First-principles data

1. GaAl3O6 (R3), Hg substituting for Al (site 3 of 3), 1 in 12: DFT (PBE) a-axis lattice constant 4.946 Å, unit cell dimension c 13.39 Å, average distance from the dopant site to its 6 nearest neighbors 2.233 Å, lattice volume change on a per-atom basis 4.216 %
2. S7 Te1 W4 (P3m1, No. 156): PBE+D3(BJ) a-axis lattice constant 3.192 Å, unit cell dimension c 24.65 Å
3. Al2 Ga1 Sb3 (P3m1, No. 156), Si on the Ga site (site 1 of 2), substitution level 1/6: DFT (r2SCAN) a-axis lattice constant 4.355 Å, unit cell dimension c 21.46 Å, average distance from the dopant site to its 4 nearest neighbors 2.654 Å, lattice volume change on a per-atom basis 0.166 %
4. In3 O6 Sc1 (R3, No. 146): DFT (PBEsol) a-axis lattice constant 5.464 Å, unit cell dimension c 14.50 Å, density 6.449 g/cc, nearest-neighbor distance averaged over all atoms 2.104 Å, mean In–neighbor distance (6 nearest neighbors) 2.197 Å
5. Al1 Ga3 P3 Sb1 (P3m1, No. 156), Mg on the Ga site (site 1 of 3), substitution level 1/12: DFT (PBEsol) a-axis lattice constant 3.942 Å, unit cell dimension c 13.27 Å, average distance from the dopant site to its 4 nearest neighbors 2.525 Å, lattice volume change on a per-atom basis 0.570 %
6. Ti3SeS2 (P-6m2): DFT (PBE) a-axis lattice constant 3.318 Å, unit cell dimension c 9.850 Å
7. Al1 La1 Si1 (I4₁md, No. 109): DFT (PBE) a-axis lattice constant 4.324 Å, unit cell dimension c 14.68 Å [measured: a = 4.308, c = 14.662 Å (body-centered tetragonal, LaPtGe-type, powder x-ray diffraction)]
8. Ba2ZnTeO6 (Fm-3m), Au substituting for Zn, 1 in 4: DFT (PBEsol) a-axis lattice constant 8.208 Å, average distance from the dopant site to its 6 nearest neighbors 2.176 Å, lattice volume change on a per-atom basis 2.439 %
9. CdH2O2, F substituting for O in a sheet, 1 in 14: DFT (r2SCAN) a-axis lattice constant 3.542 Å, z_max − z_min of the atomic positions 4.564 Å, mean shortest interatomic distance from the doping site 0.949 Å, relative change in area per atom 1.205 %
10. Li2ScTaS4 (P2/m): DFT (PBE) a-axis lattice constant 6.133 Å, cell parameter along the b axis 3.495 Å, unit cell dimension c 6.308 Å, density 4.520 g/cc, nearest-neighbor distance averaged over all atoms 2.543 Å, mean Ta–neighbor distance (6 nearest neighbors) 2.522 Å
11. Ta3CrSe8, sheet: DFT (LDA) a-axis lattice constant 3.393 Å, cell parameter along the b axis 11.60 Å, z_max − z_min of the atomic positions 3.354 Å
12. Ge2 Pd1 Pt3 Si2 (Pm, No. 6): DFT (PBEsol) a-axis lattice constant 5.727 Å, cell parameter along the b axis 3.585 Å, unit cell dimension c 6.029 Å
13. chalcopyrite CdSiAs2 (I-42d): DFT (PBEsol) a-axis lattice constant 5.875 Å, unit cell dimension c 10.96 Å, density 5.096 g/cc, nearest-neighbor distance averaged over all atoms 2.430 Å, mean Si–neighbor distance (4 nearest neighbors) 2.366 Å [measured: a = 5.884, c = 10.882 Å (chalcopyrite, 298 K), density = 5.12 g/cm³ (chalcopyrite, X-ray density, X-ray diffraction)]
14. Be1 Ni2 Ti1 (P4/mmm, No. 123): DFT (PBEsol) a-axis lattice constant 2.596 Å, unit cell dimension c 6.345 Å
15. Mo2 S3 Se3 W1 (Cm, No. 8), Br on the Se site (next to 3 Mo), substitution level 1/9: PBE+D3(BJ) a-axis lattice constant 12.53 Å, cell parameter along the b axis 3.214 Å, unit cell dimension c 9.664 Å, average distance from the dopant site to its 3 nearest neighbors 2.605 Å, lattice volume change on a per-atom basis 0.027 %
16. W4S5SeTe2 (Cm), Ta substituting for W (site 2 of 4), 12.5% Ta: r2SCAN+D3(BJ) a-axis lattice constant 26.22 Å, cell parameter along the b axis 3.296 Å, unit cell dimension c 5.706 Å, average distance from the dopant site to its 6 nearest neighbors 2.475 Å, lattice volume change on a per-atom basis 0.412 %
17. Ga1 In1 Se2 (P3m1, No. 156): PBE+D3(BJ) a-axis lattice constant 3.897 Å, unit cell dimension c 16.29 Å, density 5.310 g/cc, nearest-neighbor distance averaged over all atoms 2.572 Å, average interlayer spacing 8.143 Å
18. wurtzite InN (P6₃mc, No. 186): DFT (PBE) a-axis lattice constant 3.582 Å, unit cell dimension c 5.792 Å [measured: a = 3.548, c = 5.703 Å]
19. C4 Hf1 Mo1 Zr2 (Cm, No. 8): DFT (PBE) a-axis lattice constant 10.79 Å, cell parameter along the b axis 3.248 Å, unit cell dimension c 5.620 Å, density 8.645 g/cc, nearest-neighbor distance averaged over all atoms 2.264 Å, interaxial angle β in the conventional cell 100.0 degrees
20. Si4 Ti1 V1 (P2₁/m, No. 11): DFT (r2SCAN) a-axis lattice constant 6.807 Å, cell parameter along the b axis 3.552 Å, unit cell dimension c 6.931 Å
21. ReAl6 (Cmcm), Sn substituting for Al (site 2 of 3), 1 in 24: DFT (PBE) a-axis lattice constant 7.650 Å, cell parameter along the b axis 6.680 Å, unit cell dimension c 9.119 Å, average distance from the dopant site to its 11 nearest neighbors 2.939 Å, lattice volume change on a per-atom basis 1.654 %
22. C40 TaGe₂: DFT (PBE) a-axis lattice constant 5.005 Å, unit cell dimension c 6.803 Å, density 11.01 g/cc, nearest-neighbor distance averaged over all atoms 2.683 Å, minimum distance between any two atoms 2.678 Å [measured: a = 4.958, c = 6.751 Å (CrSi2 type), density = 11.392 g/cm³ (CrSi2 type, X-ray density)]
23. rocksalt PbTe, Br on the Te site, substitution level 1/16: DFT (PBEsol) a-axis lattice constant 6.445 Å, average distance from the dopant site to its 6 nearest neighbors 3.289 Å, lattice volume change on a per-atom basis -0.014 %
24. Ge3N4 (I-43d), Bi substituting for Ge, 1 in 12: DFT (PBE) a-axis lattice constant 6.983 Å, average distance from the dopant site to its 4 nearest neighbors 2.199 Å, lattice volume change on a per-atom basis 4.830 %